Simulation summary

LiSr4Mg [I422, no. 97] by GGA-PBEsol → V/N 42.6 Å³/atom
La3TiAl2O9 [P4/mmm, no. 123] by SevenNet-l3i5 (machine-learned potential) → V/N 11.6 Å³/atom
Sr2MnVO6 [C2/m] by PBE+U → V/N 12.1 Å³/atom
CdSnO3 [R3m, no. 160] by r2SCAN meta-GGA → V/N 13.4 Å³/atom
NaCl-type HfC by GGA-PBEsol → V/N 12.2 Å³/atom
AgIn [Pm-3m, no. 221] by SCAN → V/N 20.5 Å³/atom
MgTiNi2Bi2 [R3m, no. 160], -1% (0001) biaxial strain by PET-MAD-S 1.6 (machine-learned potential) → V/N 18.8 Å³/atom
T′-La2CuO4 [I4/mmm, no. 139] by PET-OMat-S (machine-learned potential) → V/N 14.6 Å³/atom [expt.: La2CuO4 (Cmce): volume = 13.58 Å³/atom (diffraction)]
cubic GaP by PBEsol+D3 → V/N 20.2 Å³/atom [expt.: volume = 20.24 Å³/atom (diffraction)]
SrPbHf2O6 [P4/mmm, no. 123] by GGA-PBE → V/N 14.4 Å³/atom
Ge3Si3N8 [R3], +0.75% biaxial strain in the (0001) plane by DFT-LDA → V/N 10.2 Å³/atom
Sr2SnRuO6 [I4/m] by MACE-MPA-0 (machine-learned potential) → V/N 13.2 Å³/atom
Hf2ZrTi2N5 [Imm2, no. 44], +0.8% (100) biaxial strain by GGA-PBE → V/N 11.2 Å³/atom
Pb3Hg2Te5 [C2/m] by MACE-MPA-0 (machine-learned potential) → V/N 33.2 Å³/atom
C15 Be2Cu by SevenNet-l3i5 (machine-learned potential) → V/N 9.1 Å³/atom
HfTi4Se10 [P-3m1, no. 164], -2.4% (0001) biaxial strain by PBE+D3(BJ) → V/N 20.4 Å³/atom